{"formula": "Ta₂Mg₃CaN₆", "sg": "P1", "case": "in the unit cell of CaMg₃As₂N₆", "xc": "HISS+SOC", "calculated direct gap Eg,dir [eV]": 4.804}
{"formula": "Al₂Cd₂Se₃Te₂", "sg": "P3̄m1", "case": "in the unit cell of Mg₂Al₂Se₃Te₂", "xc": "HSE06+D3", "calculated direct gap Eg,dir [eV]": 1.815}
{"formula": "Ca6ZrSe8", "sg": "Fm-3m", "case": "at 1 GPa", "xc": "HSE", "calculated direct gap Eg,dir [eV]": 2.521}
{"formula": "Zn₂Rb₂OSe₂", "sg": "C2/m", "case": "uniaxially strained by +1% along [100]", "xc": "HSE", "calculated direct gap Eg,dir [eV]": 2.984}
{"formula": "InK₂RbCl₄", "sg": "P2/m", "xc": "DFT-LDA", "calculated direct gap Eg,dir [eV]": 3.215}
{"formula": "Mg3Hg2Te5", "sg": "R3m", "case": "at 4 GPa", "xc": "HSEsol", "calculated direct gap Eg,dir [eV]": 1.432}
{"formula": "InNaAg₂Br₄", "sg": "P2/m", "case": "in the unit cell of K₂NaInBr₄", "xc": "GGA-PBEsol", "calculated direct gap Eg,dir [eV]": 2.131}
{"formula": "Lu₂SrS₂H₄", "sg": "I4/mmm", "case": "uniaxially strained by +1% along [100]", "xc": "r²SCAN", "calculated direct gap Eg,dir [eV]": 2.115}
{"formula": "HfAgPO₅", "sg": "C2/c", "xc": "evGW@r2SCAN", "calculated direct gap Eg,dir [eV]": 5.868}
{"formula": "BaMg2P2", "sg": "I4/mmm", "xc": "WC", "calculated direct gap Eg,dir [eV]": 1.247}
{"formula": "Cs2NaGaI4", "sg": "P2/m", "xc": "HSE03", "calculated direct gap Eg,dir [eV]": 3.752}
{"formula": "GeSSe", "sg": "P3̄m1", "case": "in the unit cell of HfSSe", "xc": "optB88-vdW", "remark": "doubtful: the gap is so narrow that the bands may be crossed or inverted", "calculated direct gap Eg,dir [eV]": 0.335}
{"formula": "SrCa2Se3", "sg": "P-3m1", "xc": "HSE12", "calculated direct gap Eg,dir [eV]": 4.214}
{"formula": "GaAl5PAs5", "sg": "P3m1", "case": "-1.2% biaxial strain in the (0001) plane", "xc": "DD-r2SCANH", "calculated direct gap Eg,dir [eV]": 2.541}
{"formula": "aluminum arsenide", "sg": "P4₂/mnm", "case": "uniaxially strained by -3.6% along [110]", "experiment": "unstrained AlAs (zincblende, F-43m): smallest direct gap 3.14 eV (300 K, transmission)", "xc": "PBEsol+D3(BJ)", "calculated direct gap Eg,dir [eV]": 1.114}
{"formula": "Na2LaScSeS3", "sg": "Pm", "xc": "WC", "calculated direct gap Eg,dir [eV]": 1.826}
{"formula": "Cs2K2Mg4SbAs3", "sg": "I4mm", "case": "+0.75% biaxial strain in the (001) plane", "xc": "DD-r2SCANH", "calculated direct gap Eg,dir [eV]": 2.180}
{"formula": "GaCd₂CuSe₄", "sg": "I4̄2m", "case": "in the unit cell of CuHg₂GaSe₄", "xc": "DFT-LDA", "remark": "doubtful: the gap is so narrow that the bands may be crossed or inverted", "calculated direct gap Eg,dir [eV]": 0.021}
{"formula": "Zn₃BeTe₄", "sg": "R3m", "case": "shear strain of +4.5% between the [11̄00] and [0001] directions", "xc": "HSE", "calculated direct gap Eg,dir [eV]": 2.500}
{"formula": "ordered Mg₀.₄Zn₀.₆S₀.₂Te₀.₈", "sg": "R3m", "case": "+1.5% equibiaxial strain in (112̄0), other strain components zero", "xc": "HSE", "calculated direct gap Eg,dir [eV]": 1.972}
{"formula": "Li2CdSiSe3Te", "sg": "Cm", "xc": "GGA-PBEsol", "calculated direct gap Eg,dir [eV]": 1.522}
{"formula": "Ca₂RbCl₅", "sg": "Immm", "xc": "DFT-LDA", "calculated direct gap Eg,dir [eV]": 4.469}
{"formula": "zinc indium selenide", "sg": "P4̄2m", "case": "(001)-plane biaxial strain: -2%", "experiment": "unstrained ZnIn2Se4 (alloy, I-42m): smallest direct gap 1.82 eV", "xc": "GW (G0W0 from r2SCAN)", "calculated direct gap Eg,dir [eV]": 2.096}
{"formula": "Al₂BaTe₄", "sg": "Cccm", "xc": "HSE", "calculated direct gap Eg,dir [eV]": 2.454}